formula  space group  system  measured  method  remark  atomic volume [Å³/atom]
WCrGe2Si2  Amm2  +1% biaxial strain in the (100) plane  -  DFT-LDA  -  13.4
tetragonal HgZn₃S₄ (mercury zinc sulfide)  P-4m2  +1.2% (001) biaxial strain  -  GGA-PBEsol  -  20.8
Sc3InN4  R-3m  -  -  GGA-PBE  -  11.9
orthorhombic Lu₄PdGe₈ (lutetium palladium germanide)  Pmm2  -  -  GGA-PBE  -  20.2
orthorhombic PbSrHf₂O₆ (lead strontium hafnium oxide)  Pmm2  -  -  MACE-MPA-0 (machine-learned potential)  -  14.4
Li2BiSbS4  Pmma  -  -  r²SCAN  -  20.7
trigonal MgZnO₂ (magnesium zinc oxide)  P3m1  P3m1 ordering, 33% unlike pairs  -  SevenNet-l3i5+D3(BJ) (machine-learned potential)  -  12.0
La2Au4CdGe  R-3m  +0.8% biaxial strain in the (10-10) plane  -  PET-OMat-S (machine-learned potential)  -  23.7
tetragonal CdZrO₂Br₂  P4mm  P = 2 GPa  -  PBE+D3(BJ)  -  18.1
orthorhombic SiGe  Pmna  -  -  PET-MAD-S 1.6 (machine-learned potential)  -  21.4
rhombohedral TlMnO₃ (thallium manganese oxide)  R3c  -  -  GGA-PBE  -  11.6
trigonal PtS₂ (platinum sulfide)  P-3m1  +1% (0001) biaxial strain  unstrained PtS2 (P-3m1): volume 18.26 Å³/atom (diffraction)  r2SCAN+rVV10  doubtful: it relaxed to a cell whose proportions differ from the given one's by over 8%  18.7
GaAlN2  R3m  -  -  rev-vdW-DF2  -  11.2
orthorhombic Ca₃PSb  Pmm2  -1.5% (010) biaxial strain  -  GGA-PBE  -  34.3
In2GaAlN4  P3m1  +1% biaxial strain in the (11-20) plane  -  GFN1-xTB (tight binding)  -  15.1
orthorhombic WSnS₄ (tungsten tin sulfide)  Cmmm  -  -  GGA-PBEsol  -  20.9
L10 FePd  -  -  -  SevenNet-0 (machine-learned potential)  -  13.8
triclinic intermetallic ErFeIn₃Al  P-1  -  -  GGA-PBE  -  21.5
monoclinic InGa₅N₆ (indium gallium nitride)  Cm  uniaxial strain ∥ [001]: +3%  -  GFN1-xTB (tight binding)  -  13.8
Cu2ScGaO4  P-3m1  -  -  PBE+U  -  12.3
Na2SrV2O7  I4/mmm  -  -  PBE+U  -  12.1
monoclinic Mn₉Zn₃O₁₆ (manganese zinc oxide)  C2  -  -  PBE+U  -  11.4
Na3H6TaO7  R3  -  -  GGA-PBE  -  10.3
wurtzite InN  P6₃mc  -  volume 15.39 Å³/atom (diffraction)  r²SCAN  -  15.6
CrTaC2  R-3m  spins alternating (10-11) planes  -  GGA-PBE  -  10.1
tetragonal HgPbTe₂ (mercury lead telluride)  P4/mmm  -  -  GGA-PBEsol  -  30.3
cubic BaSnO₃  -  -  volume 13.87 Å³/atom (diffraction)  PBE+rVV10L  -  14.5
cubic Ni₃O₄ (nickel oxide)  Fd-3m  -  -  GGA-PBEsol  doubtful  9.2
orthorhombic Sr₃As₄ (strontium arsenide)  Fdd2  -  volume 28.30 Å³/atom (diffraction)  GGA-PBE  -  29.6
orthorhombic intermetallic PdAuSn₈  C222  +1% (001) biaxial strain  -  GGA-PBE  -  26.5
rhombohedral In  R-3m  -  In (I4/mmm): volume 26.02 Å³/atom (diffraction)  GGA-PBEsol  -  32.1
zinc blende BP  F-43m  -  volume 11.68 Å³/atom (diffraction)  CHGNet 0.3.0 (machine-learned potential)  -  11.7